Calculated properties

hexagonal Sn3Lu5 (space group P6_3/mcm) / AM05 / volume: 25.5 Å³ per atom
B2 AgMg (space group Pm-3m) / PBE+D3 / volume: 17.5 Å³ per atom; vs expt.: volume = 18.16 Å³/atom (diffraction)
Lu5Ge3 (space group P63/mcm) / BEEF-vdW / volume: 23.3 Å³ per atom
rock-salt TmAs (space group Fm-3m) / vdW-DF3-opt2 / volume: 23.0 Å³ per atom; vs expt.: volume = 23.28 Å³/atom (diffraction)
monoclinic MnCuO2 (space group C2/m) / PBEsol, at 300 K with vibrations, on the crystal relaxed again in that / volume: 11.3 Å³ per atom; vs expt.: volume = 11.38 Å³/atom (diffraction)
orthorhombic Cu3Bi6S10I (space group Pnma) / AM05 / volume: 23.5 Å³ per atom; vs expt.: volume = 23.98 Å³/atom (296 K, diffraction)
orthorhombic Bi2PbS4 (space group Pnma) / optB86b-vdW / volume: 25.0 Å³ per atom; vs expt.: volume = 25.19 Å³/atom (diffraction)
tetragonal Au2Sc (space group I4/mmm) / vdW-DF3-opt2 / volume: 18.2 Å³ per atom